crystal, space group, system, functional, remark, result, experimental value
Sn7GeSi4C4, Cm, -, LAK, -, density of states N(E) averaged over approximately E_F ± 0.4 eV 0.299 states/eV per atom, -
SnGeSiN4, Pm, "Ga substitutional on Sn (site 1 of 2), 1/4 substitution", r²SCAN, -, calculated widest band gap in the vicinity of the Fermi level 1.984 eV; calculated HOMO-LUMO energy gap ΔE_HL 0.000 eV, -
TiSnS4, P-3m1, "Br substitutional on S (next to 3 Ti), -1.2% (0001) epitaxial strain, dopant fraction 1/16", LDA, -, substitution energy E_sub -0.57 eV, -
MgSn5O6, Cm, "sheet, 1 layer thick", LDA, -, calculated E_g (direct) 2.583 eV, -
Sb4Se3Te3, -, "As substituting for Se (6-fold site) in a sheet, 1 in 6", r²SCAN, -, cell parameter a 4.219 angstrom; length of lattice vector b 7.112 angstrom; distance between the outermost atomic planes 7.610 angstrom; mean distance between the dopant and its 6 nearest neighbours 3.039 angstrom; per-atom area change ΔA/A_0 0.608 %, -
CdCl2, R-3m, -, HSE06@PBE, -, calculated E_g (direct) 4.949 eV, "band gap 6.4 eV (single crystal, near-normal-incidence reflectance)"
AlGaB2N4, Amm2, -, PBEsol+D3(BJ), -, calculated VBM–CBM gap 2.98 eV, -
Nb2C, -, "(10-10) film, ~8 Å thick", PBE, -, electron work function 3.28 eV, -
(010) Y2AlSnSi2 surface, C2/m, t_film = 4.2 Å, revPBE, -, density of states N(E) averaged over approximately E_F ± 0.2 eV 0.481 states/eV per atom, -
(100) CaTa2O6 surface, P42/mnm, t_film = 9.8 Å, PBE, -, ionisation energy 7.53 eV, -
ScInSi2O7, C2, -, LDA, -, formation energy from the elements -3.09 eV per atom, -
(010) TiIrSi2 surface, P21/m, t_film = 6.0 Å, PBEsol, -, mean distance to the closest neighbouring atom 2.408 angstrom; film thickness t from the outermost nuclear positions 4.331 angstrom; closest atom–atom distance 2.264 angstrom, -
Sb2Cl3I3, P31m, -, PBE0@PBE, -, calculated VBM–CBM gap 3.59 eV, -
(11-20) MgZnO2 surface, R-3m, t_film = 4.5 Å, LDA, -, electron affinity χ 4.26 eV, -
SnGeSeTe, Pmc21, "sheet, thickness of 2 layers", rev-vdW-DF2, -, mean distance to the closest neighbouring atom 2.718 angstrom; distance between the outermost atomic planes 8.614 angstrom; mean interlayer distance 5.703 angstrom, -
(010) Ge2N2O surface, Cmc21, t_film = 11.7 Å, HSE06@PBE, -, electron affinity χ 4.62 eV, -
W2SSe3, P3m1, "neutral Se-on-S antisite, relative to the pure elements, supercell of 24 atoms", LDA, doubtful: it includes the strain energy of another functional's geometry, ΔE_f 0.74 eV, -
HfZr2Se6, P-31m, "sheet, 1 layer", PBE+D3(BJ), -, formation energy from the elements -1.24 eV per atom, -
AlN, F-43m, "Mg substitutional on Al, 1/16 substitution", PBEsol, -, cell parameter a 4.399 angstrom; mean distance between the dopant and its 4 nearest neighbours 2.039 angstrom; ΔV_atom/V_atom 1.478 %, -
Pb3SnS4, P4/mmm, -, PBE0, -, calculated widest band gap in the vicinity of the Fermi level 1.025 eV; calculated HOMO-LUMO energy gap ΔE_HL 1.025 eV, -
LaSc3, Pm-3m, -, MACE-MPA-0 (machine-learned potential), -, bulk elastic modulus 47 GPa, -
ThCr2Si2, I4/mmm, "Hf substitutional on Th, 1/5 substitution", r²SCAN, doubtful: it includes the strain energy of another functional's geometry, substitution energy E_sub 1.59 eV, -
(100) Ga2AsCl surface, Pmn21, t_film = 6.0 Å, PBEsol, -, mean distance to the closest neighbouring atom 2.342 angstrom; film thickness t from the outermost nuclear positions 5.923 angstrom; closest atom–atom distance 2.189 angstrom, -
Al4PAs3, Pm, -, PBEsol, -, "relative permittivity ε_r (electronic contribution, averaged over directions) 9.227; long-wavelength refractive index n_∞ averaged over polarisation directions 3.038", -
SnSiGe2, R3m, "(11-20) surface, 8.4 Å film, hydrogen-capped", LDA, doubtful: it includes the strain energy of another functional's geometry, surface energy referenced to the bulk and molecular H2 0.204 J/m2, -
(010) FeB-type TiSi surface, Pnma, t_film = 3.6 Å, PBE, -, mean distance to the closest neighbouring atom 2.489 angstrom; film thickness t from the outermost nuclear positions 2.116 angstrom; closest atom–atom distance 2.400 angstrom, -
OsPtO4, Cmmm, -, MACE-MPA-0 (machine-learned potential), -, Hill shear modulus 52.73 GPa; E_VRH 145.0 GPa, -
(11-20) lonsdaleite Si surface, -, H-terminated 3.8 Å slab, PBEsol, -, film thickness t between the outermost non-hydrogen atom centers 1.889 angstrom; d_min (non-H atoms only) 2.340 angstrom, -
HfZrP2Cl2, Pm, "sheet, 1 layer thick", LDA, doubtful, electron affinity χ 4.79 eV, -
Si3C, P3m1, "neutral vacancy on the Si sublattice (site 8 of 9), periodic cell with 36 atoms", r²SCAN, -, average outward movement of the atoms coordinating the defect site -0.042 angstrom; displacement d_max of the most displaced host atom 2.133 angstrom, -
CoNi3Si4, Pm, -, PBEsol, -, density of states N(E) averaged over approximately E_F ± 0.4 eV 0.292 states/eV per atom, -
(10-10) wurtzite MgTe surface, -, t_film = 12.0 Å, HSE06@PBE, -, calculated VBM–CBM gap 3.19 eV, "bulk MgTe (β, wurtzite, P63mc): band gap 3.49 eV (direct)"